With r2SCAN meta-GGA, we obtain for Sn substituting for Ti (site 2 of 2) in ZrTiN2 [Cmmm] (12.5% Sn) a cell parameter a of 8.908 Å, a length of lattice vector b of 12.60 Å, a c lattice constant of 3.157 Å, an average distance from the dopant site to its 6 nearest neighbors of 2.198 Å and a lattice volume change on a per-atom basis of 1.928 %.

Calculations on yttrium indium oxide [R32] with DFT (PBE) yield a cell parameter a of 5.668 Å and a c lattice constant of 15.18 Å.

Calculations on InCu3O2 [P2] with DFT (PBE) yield a cell parameter a of 4.650 Å, a length of lattice vector b of 4.396 Å, a c lattice constant of 9.686 Å, a calculated density of 5.778 g/cm^3, a mean nearest-neighbour distance of 1.942 Å and a conventional-cell β of 101.6 deg.

With DFT (PBEsol), we obtain for D019 lanthanum trialuminide a cell parameter a of 6.603 Å, a c lattice constant of 4.602 Å, a calculated density of 4.201 g/cm^3, a mean nearest-neighbour distance of 2.870 Å and a minimum distance between any two atoms of 2.761 Å. In the lab, it shows a = 6.662, c = 4.609 Å (powder, X-ray diffraction) and a density of 4.12 g/cm³ (X-ray density).

Calculations on PdNi₅ [C2/m] with DFT (PBEsol) yield a cell parameter a of 8.288 Å, a length of lattice vector b of 2.538 Å, a c lattice constant of 7.017 Å, a calculated density of 9.901 g/cm^3, a mean nearest-neighbour distance of 2.444 Å and a conventional-cell β of 114.7 deg.

With DFT (PBEsol), we obtain for cubic niobium-tin a cell parameter a of 5.259 Å. In the lab, it shows a = 5.3 Å (cubic, 300 K, X-ray diffraction).

Calculations on sodium hydroxide [Pbcm] with DFT (PBEsol) yield a cell parameter a of 3.093 Å, a length of lattice vector b of 6.000 Å and a c lattice constant of 6.211 Å.

With PBE+D3(BJ), we obtain for antimony sulfoiodide [Pnma] a cell parameter a of 8.435 Å, a length of lattice vector b of 4.055 Å and a c lattice constant of 10.11 Å. When it is measured, a = 8.52, b = 4.1, c = 10.13 Å (diffraction, on the paper's own axes).